Computed values

Crystal  Symmetry  Case  observed  Method  Remark  Result
VBO4  No. 82  -  -  r2SCAN  -  volume 14.0 Å³/atom
TlErZnS3  No. 160  -  -  HSE06  4f levels left out  calculated least direct gap 2.76 eV; calculated band gap with spin-orbit coupling 1.97 eV
CaHf3N5  No. 63  -  -  r2SCAN  -  shear modulus 95 GPa; Young's modulus 243 GPa
Ta2TcB2  No. 127  -  -  r2SCAN  -  density 13.53 g/cm³; energy above competing phases -31 meV/atom; cohesive energy 7.67 eV/atom; states at Fermi level 0.37 per eV per atom
CsIr3O6  No. 176  -  -  a learned potential, on slabs that it relaxed and DFT didn't  -  mean surface energy of the equilibrium shape, from slabs that a learned potential relaxed and DFT didn't 0.71 J/m²; share of the equilibrium shape on its main form of face, from slabs that a learned potential relaxed and DFT didn't 56 %; flatness of the equilibrium shape, from slabs that a learned potential relaxed and DFT didn't 2.95; elongation of the equilibrium shape, from slabs that a learned potential relaxed and DFT didn't 1; sphericity of the equilibrium shape, from slabs that a learned potential relaxed and DFT didn't 0.77
Sm2MgSiO6  No. 14  -  -  r2SCAN's harmonic phonons  4f levels left out  zero-point shift of the gap at a fixed lattice, with r2SCAN's phonons -535 meV; shift of the gap at 300 K at a fixed lattice, with r2SCAN's phonons -660 meV
ZnBe3Se4  No. 31  -  -  r2SCAN+rVV10  -  bulk modulus 77 GPa
LiAg2SbS4  No. 31  -  -  a fit to the RPA's screening (on r2SCAN's bands)  -  inverse range of the screening 1.22 Å⁻¹
Cu6HfO8  No. 225  -  -  r2SCAN+U  -  shear modulus 45 GPa; Young's modulus 123 GPa
Zr4N5Te  P-3m1  -  -  r2SCAN  -  volume 14.9 Å³/atom
RbLiO  No. 11  (001) face  -  HSE06, as a correction to r2SCAN  -  electron affinity by HSE06 -0.68 eV; ionisation energy by HSE06 at the most stable face 2.47 eV
Na8Ca2Zr26N39  No. 1  -  -  r2SCAN  -  shear modulus 79 GPa; Young's modulus 197 GPa
HfGeO4 (hafnium germanate)  No. 109  (100) face  -  r2SCAN  -  surface energy 0.89 J/m2
GaOF  Pmmn  -  -  rev-vdW-DF2  -  net moment 0.00 μB/atom
Mg2S2Cl3  No. 5  -  -  derived from HSE06, and from the study of self-trapping (r2SCAN, with the carrier's self-interaction removed), with any spin-orbit correction  -  calculated band gap, with any spin-orbit shift, less the depth of the self-trapped hole's level 1.47 eV
HfTe2  P-3m1  -  -  optB86b-vdW  -  exfoliation energy 25.2 meV/Å²
AgCu4I5  No. 82  -  -  r2SCAN  -  shear modulus 13 GPa; Young's modulus 34 GPa
MgGeAs2  I-42d  -  -  HSE06 with spin-orbit coupling where it matters, averaged at 300 K, over all directions  -  mean hole mass in HSE06 0.34 mₑ
Os2TaIn  No. 225  (311) face  -  r2SCAN  -  work function 4.37 eV
RbNbSe2  No. 194  -  -  r2SCAN+rVV10  -  density 5.89 g/cm³; energy above competing phases 59 meV/atom; cohesive energy 4.41 eV/atom
VF4 (vanadium(IV) fluoride)  No. 15  -  VF4 (P21/c): volume = 12.83 Å³/atom (diffraction)  r2SCAN+U+rVV10  -  volume 12.8 Å³/atom
Hf2GeAs3  No. 115  (111) face  -  r2SCAN  -  work function 4.50 eV
In3GaO6  Pnma  -  -  r2SCAN  -  density 6.82 g/cm³; energy above competing phases 37 meV/atom; cohesive energy 4.58 eV/atom
Dy2Ru2Sn  No. 71  -  -  r2SCAN  -  energy of formation -0.53 eV/atom